Calculated properties

formula; symmetry; system; observed; theory; remark; result
ordered W0.5Mo0.5SSe; P-6m2; -; -; rev-vdW-DF2; -; "elastic modulus C33 51.62 GPa; elastic modulus C44 15.31 GPa"
SnCuCsN2; P-4m2; -; -; PBEsol; doubtful; density of states within about 0.2 eV of the Fermi energy 0.255 states/eV per atom
GaSc2Y2N5; C2/m; -; -; PBE; -; volume 13 Å³ per atom
InAgRb2Br6; Fm-3m; using the Cs2AgInBr6 cell parameters; -; PBEsol; doubtful; "Voigt–Reuss–Hill shear modulus 5.67 GPa; Hill-averaged Young's modulus 15.86 GPa; elastic modulus C11 30.91 GPa; elastic modulus C12 23.96 GPa; elastic modulus C44 7.87 GPa; VRH Poisson's ratio 0.399"
InSe; -; atomically thin sheet, in-plane ε_xx = ε_yy = -0.75%; -; PBE+D3(BJ)+SOC; -; calculated smallest valence-to-conduction band gap at the same k-point 1.512 eV
ordered In0.5GaAl0.5O3; Cm; (010) in-plane biaxial strain of +1.5%, no out-of-plane cell relaxation; -; PBEsol; -; calculated energy band gap 1.7 eV
In2Sc5N7; C2/m; C2/m-type order, 33% pairs of dissimilar atoms; -; PBE; -; "ρ_calc 5.490 g/cm3; avg. NN distance r_NN 2.244 Å; cell length a 10.70 Å; b-axis length 3.232 Å; c 9.721 Å; lattice angle β of the conventional cell 96.28 °"
epsilon-FeSi; P213; -; band gap = 0.06 eV (B20, approximate value); WC; doubtful: the gap is so narrow that the bands may be crossed or inverted; calculated energy band gap 0.1 eV
Sn3VS7Se; P3m1; (0001) in-plane biaxial strain of +2%; -; rev-vdW-DF2; -; ε_zz (z normal to the (0001) plane) -1.909 %
MnTiCaSrO6; Pmmm; (001) in-plane biaxial strain of -0.75%; -; PBEsol; -; volume 11 Å³ per atom
InN; -; (0001) in-plane biaxial strain of +3%; -; PBEsol; -; lowest Γ-point phonon frequency excluding acoustic modes (imaginary reported as negative) 89.74 cm^-1
matlockite PbFCl; -; (001) in-plane biaxial strain of +3%, no out-of-plane cell relaxation; -; GLLB-SC; -; effective mass of electrons 0.55 mₑ
GeSb2S2Te2; -; atomically thin sheet; -; GLLB-SC; -; calculated smallest valence-to-conduction band gap at the same k-point 0.629 eV
CrVBi2; P-3m1; -; -; PBEsol; -; "cell length a 4.056 Å; c 6.107 Å; ρ_calc 9.942 g/cm3; avg. NN distance r_NN 2.788 Å; shortest bond length from Bi to its first coordination sphere 2.781 Å; maximum distance from Bi to its first-shell neighbors 2.810 Å"
Co4YCeSi4; C2/m; (001) in-plane biaxial strain of +1%; -; LDA; doubtful; density of states within about 0.2 eV of the Fermi energy 0.866 states/eV per atom
FeMo2; Fmmm; ε_[001] = +2%, uniaxial; -; PBE; -; "cell length a 3.127 Å; b-axis length 4.256 Å; c 13.12 Å; ρ_calc 9.423 g/cm3; avg. NN distance r_NN 2.634 Å; shortest bond length from Fe to its first coordination sphere 2.634 Å"
ordered In0.5Ga0.5Te; R3m; -; -; revPBE; doubtful: it includes the strain energy of another functional's geometry; ΔE_f -0.3 eV atom⁻¹
Ca2BiTaO6; I4/m; -; -; LDA; -; volume 14 Å³ per atom
rutile-type ZnF2; -; (001) in-plane biaxial strain of +2.4%; unstrained ZnF2 (P42/mnm): band gap = 7.0 eV; PBE0@PBE; -; calculated energy band gap 6.8 eV
V2WHfO8; P2; -; -; PBE; -; ΔE_f -2.5 eV atom⁻¹
ZnO; -; using the MgO cell parameters; unstrained ZnO (wurtzite, P63mc): electron mass = 0.28 m_e (isotropic); PBEsol; -; effective mass of electrons 0.14 mₑ
In2Te5; I4/m; -; -; PBEsol; -; lowest Γ-point phonon frequency excluding acoustic modes (imaginary reported as negative) 39.27 cm^-1
LiNiP2O7; C2; -0.8% biaxial strain in the (100) plane; -; r2SCAN; -; volume 10 Å³ per atom
ordered Ge0.75Si0.25; P-4m2; (100) in-plane biaxial strain of -3%, no out-of-plane cell relaxation; -; PET-MAD-S 1.6 (machine-learned potential); -; "E_strained − E_unstrained 23.30 meV/atom; mean in-plane normal stress in the tension-positive convention -6.024 GPa"
ordered W0.75Mo0.25S1.5Se0.5; Imm2; (010) in-plane biaxial strain of +2%; -; LDA; -; "hole effective mass (harmonic mean over directions) 0.644 mₑ; E_strained − E_unstrained 12.59 meV/atom; mean in-plane normal stress in the tension-positive convention 5.528 GPa"
Bi5SbSe4Te5; P3m1; -; -; r²SCAN+D3(BJ); -; ΔE_f -0.3 eV atom⁻¹
Sn3SSe5; P3m1; on the lattice of Pt3SSe5; -; rev-vdW-DF2; -; "avg. NN distance r_NN 2.641 Å; Sn-site bond length averaged over the 6 nearest neighbours 2.647 Å"
HfZrO4; P-4m2; on the lattice of HfGeO4; -; PBE; -; "avg. NN distance r_NN 2.024 Å; Zr-site bond length averaged over the 4 nearest neighbours 2.030 Å"
V2FeMnO7; C2; -; -; PBE; -; magnetic moment per atom 0.8 Bohr magnetons per atom
Co4Fe3Y2C3; P6/mmm; -; -; PBE; -; volume 11 Å³ per atom
ordered Sr0.5Ca0.5O; P-6m2; ε_[1-100] = -1%, uniaxial; -; WC; -; hole effective mass (harmonic mean over directions) 0.797 mₑ
β-brass (ZnCu); Pm-3m; -; "shear modulus = 36.9 GPa (298 K, Hill average of single-crystal elastic constants, ultrasonic), C11 = 129.1 GPa (bcc, single crystal, ordered), C12 = 109.7 GPa (single crystal), C44 = 82.3 GPa (0 K, ultrasonic pulse-echo down to 4.2 K), Poisson's ratio = 0.356 (298 K, adiabatic, Hill average of single-crystal elastic constants, ultrasonic); ZnCu (bcc): Young's modulus = 98.067 GPa (polycrystal)"; PET-OMat-S (machine-learned potential); -; "Voigt–Reuss–Hill shear modulus 33.03 GPa; Hill-averaged Young's modulus 90.42 GPa; elastic modulus C11 122.7 GPa; elastic modulus C12 110.7 GPa; elastic modulus C44 83.53 GPa; VRH Poisson's ratio 0.369"